Computed values

Cs2I4Ni (space group No. 139)
functional: r2SCAN+rVV10
decomposition energy (negative if stable): 43 meV/atom

RbCdAs (space group P4/nmm)
functional: HSEsol
theoretical minimum direct energy gap: 0.79 eV
crystallographic density Dx: 5.29 g/cc
decomposition energy (negative if stable): -93 meV/atom

K6LaSb3 (space group No. 12)
functional: r2SCAN+rVV10
formation energy per atom: -0.72 eV/atom

AlBBaF2O3 (space group No. 190)
functional: hybrid DFT (HSE06)
theoretical energy band gap: 8.30 eV
expt.: optical gap = 7.52 eV (UV absorption edge)

Cs2CaTa2O7 (space group Fmm2)
functional: DFT (r2SCAN)
atomic volume: 16.1 A^3/atom

Al3La (space group No. 221)
functional: DFT (r2SCAN)
crystallographic density Dx: 4.17 g/cc
cohesion energy: 3.97 eV/atom
N(EF): 0.37 per eV per atom
expt.: Al3La (P63/mmc): density = 4.12 g/cm³ (X-ray density)

HgPbSr2 (space group No. 225)
functional: DFT (r2SCAN)
crystallographic density Dx: 7.28 g/cc
decomposition energy (negative if stable): -64 meV/atom
cohesion energy: 2.44 eV/atom

MgNiO6Tc2 (space group No. 146)
functional: r2SCAN+U
atomic volume: 10.6 A^3/atom

wolframite-type NbO4Sc (space group No. 13)
functional: DFT (r2SCAN)
net spin moment: 0.00 Bohr magnetons per atom

K2O (space group No. 85), no spin
functional: DFT (r2SCAN)
crystallographic density Dx: 2.43 g/cc
cohesion energy: 2.65 eV/atom
expt.: K2O (Fm-3m): cohesive energy = 2.72 eV per atom (heats of formation); K2O (cubic, Fm-3m): density = 2.32 g/cm³ (298 K)

Cs2PbSn (space group No. 59)
functional: hybrid DFT (HSE06)
theoretical minimum direct energy gap: 1.53 eV

Br2Na4O (space group No. 139)
functional: DFT (r2SCAN)
crystallographic density Dx: 2.98 g/cc
decomposition energy (negative if stable): 1 meV/atom
cohesion energy: 3.03 eV/atom